Computed values

Q: What does PBEsol give for CoCu5Al (I4mm)?
A: The total magnetic moment per atom is 0.22 μB/atom.

Task: estimate the rMS-RPBEl result for HfPdCoGa (F-43m).
Answer: total magnetic moment per atom 0.44 μB/atom

Task: estimate the rev-vdW-DF2 result for ordered FeIn0.5Ga1.5Se4 (C2) (spins ferromagnetic).
Answer: total magnetic moment per atom 0.57 μB/atom

Q: What does OFR2 give for VPt2Ge (I4/mmm) (remark: not the ground state)?
A: The total magnetic moment per atom is 0.32 μB/atom.

Experiment gives unstrained FeCo2Ge (Fm-3m) a net moment of 1.44 μB/atom.
Task: estimate the PBEsol result for FeCo2Ge (P4/mmm) (-1.6% biaxial strain in the (001) plane).
Answer: total magnetic moment per atom 1.26 μB/atom

Task: estimate the PBEsol result for FePd7 (I4/mmm).
Answer: total magnetic moment per atom 0.67 μB/atom

Q: What does HSE06 give for MnHg3Se4 (P-43m) (spins alternating (001) planes)?
A: The total magnetic moment per atom is 0.00 μB/atom.

Q: What does r2SCAN give for UPt2Al3 (P6/mmm) (remark: not the ground state)?
A: The total magnetic moment per atom is 0.41 μB/atom.

Q: What does LDA give for Co2PtPd (P4/mmm) (+1% uniaxial strain along [001], other dimensions held)?
A: The total magnetic moment per atom is 1.08 μB/atom.

Q: What does PBEsol give for ReWS3Se (P3m1)?
A: The total magnetic moment per atom is 0.05 μB/atom.

Task: estimate the PBEsol result for FeCoC (P2/m) (spins parallel).
Answer: total magnetic moment per atom 0.50 μB/atom

Task: estimate the BEEF-vdW result for Fe2Rh5Pd (I4/mmm).
Answer: total magnetic moment per atom 0.00 μB/atom

Q: What does MS-PBEl give for MnCo7 (P-6m2)?
A: The total magnetic moment per atom is 1.80 μB/atom.

Q: What does N12 give for MgV2O4 (I4_1/amd) (at 5 GPa)?
A: The total magnetic moment per atom is 0.00 μB/atom.

Task: estimate the HSE06 result for NiFe3O6 (Cmmm) (-3% uniaxial strain along [001]) (remark: doubtful: the k-mesh, or the interpolation on it, may be too coarse).
Answer: total magnetic moment per atom 0.54 μB/atom

Task: estimate the r2SCAN result for BeSrCaFeO6 (F-43m).
Answer: total magnetic moment per atom 0.40 μB/atom